monoclinic HfO8TiW2 (Pm) | GGA-PBEsol | volume: 11 Å³ per atom
Bi2AlFeO6 (R3), +1.5% uniaxial strain along [0001] | GGA-PBEsol (remark: not the ground state) | lattice constant a: 5.462 Å | lattice constant c: 13.76 Å | density: 8.362 g/cm³ | mean distance to the nearest neighbour: 1.993 Å | shortest distance from Bi to its first shell of neighbours: 2.294 Å | longest distance from Bi to its first shell of neighbours: 2.472 Å
CdZnS2 (P3m1), +1.2% biaxial strain in the (10-10) plane | GGA-PBE | hole mass (harmonic mean over directions): 0.487 m_e | energy relative to the unstrained cell: 1.804 meV/atom | mean in-plane stress, positive in tension: 1.182 GPa
orthorhombic CuMg6Sb (Amm2) | r²SCAN | density of states within about 0.2 eV of the Fermi level: 0.267 states/eV per atom
antiferrodistortive O3SrTi, -1.2% isotropic strain within the (001) plane | GGA-PBE | lowest optical phonon at the zone centre (negative if imaginary): -163.9 cm⁻¹ | mean electronic relative permittivity: 6.327 | long-wavelength refractive index (mean over directions): 2.515 [observed: unstrained O3SrTi (Pm-3m): refractive index = 2.409 (single crystal, at 589 nm, Verneuil boule); unstrained O3SrTi (cubic perovskite, Pm-3m): electronic permittivity = 5.1 (single crystal, ellipsometry)]
TaNbCN (P3m1), at 5 GPa | GGA-PBEsol | density of states within about 0.2 eV of the Fermi level: 0.390 states/eV per atom | mean Fermi velocity: 4.694 10⁵ m/s
tetragonal ordered In0.5Al0.5Bi (P-4m2), +1.6% isotropic strain within the (001) plane | LDA | volume: 35 Å³ per atom
BiSc2GaN4 (C2/m) | PET-OMAD-S (machine-learned potential) (remark: without LO-TO splitting) | top optical phonon: 612 cm⁻¹
monoclinic Ag5F8V (C2) | PBE+U | volume: 17 Å³ per atom
ScInO3 (Cm) | GGA-PBE | lattice constant a: 12.13 Å | lattice constant b: 3.253 Å | lattice constant c: 6.894 Å | density: 5.298 g/cm³ | mean distance to the nearest neighbour: 2.080 Å | β of the conventional cell: 106.7 °
Sn3Ge2SiN8 (C2/m), +2% uniaxial strain along [001], other dimensions held | GGA-PBEsol | calculated smallest direct gap: 0.840 eV
tetragonal ordered Cd0.5Zn0.5Te (P-4m2) | bond-order (force field) | volume: 31 Å³ per atom
Zr4ZnPbC2 (P-6m2) | MACE-MPA-0 (machine-learned potential) | energy of formation: -0.6 eV per atom
rhombohedral AuPd (R-3m), +1.5% isotropic strain within the (10-10) plane | GGA-PBEsol | strain normal to the (10-10) plane: -1.647 %
orthorhombic O5Ta2 (Cmmm), +2% isotropic strain within the (100) plane | GGA-PBEsol | longest distance from Ta to its first shell of neighbours: 2.235 Å | strain normal to the (100) plane: -1.371 %
orthorhombic Al2AsGa2P3 (Fmm2), -1% [010] uniaxial strain | PBEsol+D3(BJ) | hole mass (harmonic mean over directions): 0.239 m_e
trigonal LaO3Ti (P3m1) | GGA-PBEsol | density of states within about 0.2 eV of the Fermi level: 0.514 states/eV per atom | spin polarisation near the Fermi level: 92.12 % | largest spin moment on one atom: 0.763 μB [observed: LaO3Ti (orthorhombically distorted perovskite, Pnma): ordered moment = 0.46 μB (for Ti, neutron scattering)]
tetragonal GeHfO8TiZr (I-4), uniaxially strained by +1.5% along [001], zero transverse strain | GGA-PBEsol | mean distance to the nearest neighbour: 1.876 Å | shortest distance from Ti to its first shell of neighbours: 1.859 Å | longest distance from Ti to its first shell of neighbours: 1.859 Å
tetragonal Al2KNaTe4 (I422), +3% [001] uniaxial strain | PET-OMAD-S (machine-learned potential) (remark: without LO-TO splitting) | top optical phonon: 324 cm⁻¹
monoclinic O3SiZn (C2/m), -2.25% [010] uniaxial strain | GLLB-SC | mean electron mass: 0.39 electron masses
orthorhombic AlB3N4 (Imm2) | LDA | calculated band gap: 2.3 eV
orthorhombic Co5Rh2Ru2Ta3 (Pmm2), -1.5% isotropic strain within the (001) plane | GGA-PBE | lattice constant a: 3.707 Å | lattice constant b: 3.714 Å | lattice constant c: 11.43 Å | density: 13.14 g/cm³ | mean distance to the nearest neighbour: 2.624 Å | shortest distance from Rh to its first shell of neighbours: 2.624 Å
tetragonal BiNaO6Sn2 (P4mm) | MACE-MPA-0 (machine-learned potential) (remark: without LO-TO splitting) | top optical phonon: 686 cm⁻¹
orthorhombic BiGe2S8Sb3 (C222) | r²SCAN | volume: 23 Å³ per atom